crystal, symmetry, theory, average volume per atom [Å³/atom], experiment
K2PdBr6 (potassium hexabromopalladate(IV)), I4/m, r2SCAN+rVV10, 29.1, -
BaMg(O2)2, I4_1/amd, r²SCAN, 12.8, -
Li2As, Pnma, r²SCAN, 15.8, -
CsCl-type MgHg, -, r2SCAN+rVV10, 20.2, volume = 20.35 Å³/atom (diffraction)
Li7BaZn, Pmm2, GGA-PBEsol, 23.5, -
HfOBr2, Imm2, r2SCAN+rVV10, 24.4, -
Cd2OF2, I-42d, r2SCAN+D4, 14.8, -
Li2MgZrO4, Imm2, r²SCAN, 9.9, -
BaAl2TeI6, P1, r2SCAN+rVV10, 41.3, -
CaCd2Sb2, P-3m1, r2SCAN+rVV10, 28.4, volume = 28.44 Å³/atom (diffraction)
Tl2SrO2, R-3m, optB86b-vdW, 20.8, -
Ti2Pd2In, P4/mbm, r²SCAN, 17.0, -